When TiNbVBi (I4/mmm) is calculated with r2SCAN+SOC, the mean density of states in a window of roughly ±0.4 eV centred on E_F is 0.760 states/eV per atom and the enthalpy of mixing ΔH_mix from the P4/mmm end members Ti₂VBi and Nb₂VBi is -4.156 meV/atom.
We ran TM on Y3CuPd2In3 (P-6) and found that its mean density of states in a window of roughly ±0.4 eV centred on E_F is 0.610 states/eV per atom and its enthalpy of mixing ΔH_mix from the P-62m end members YCuIn and YPdIn is 7.653 meV/atom.
When SrAgGe₃ (Fmm2) is calculated with r2SCAN, the mean density of states in a window of roughly ±0.4 eV centred on E_F is 0.261 states/eV per atom.
We ran mBEEF on SrCu₂O₃ (Cmmm) (at 10 GPa) and found that its mean density of states in a window of roughly ±0.4 eV centred on E_F is 0.288 states/eV per atom.
We ran BEEF-vdW on L10 iron platinum and found that its mean density of states in a window of roughly ±0.4 eV centred on E_F is 0.749 states/eV per atom, its spin polarization around the Fermi energy is -49.43 % and its highest spin moment of any atom is 2.981 μ_B. In the lab, FePt (P4/mmm) shows an ordered moment of 2.8 μB (for Fe, by neutron diffraction, on a bulk sample).
When Sr₃Ca₃Pt₃Ag₂Au (C2) (+2.4% biaxial strain in the (100) plane) is calculated with optB88-vdW, the mean density of states in a window of roughly ±0.4 eV centred on E_F is 0.420 states/eV per atom, the strain energy is 9.288 meV/atom and the average in-plane normal stress (+ tensile, − compressive) is 2.226 GPa.
We ran LDA on tantalum monosulfide (TaS) (P6₃/mmc) and found that its mean density of states in a window of roughly ±0.4 eV centred on E_F is 0.545 states/eV per atom.
We ran rVV10 on Zr₃S₂ (I4/mmm) and found that its mean density of states in a window of roughly ±0.4 eV centred on E_F is 0.544 states/eV per atom and its largest normal-mode wavenumber at the simulation cell's Brillouin-zone center is 311.3 cm-1.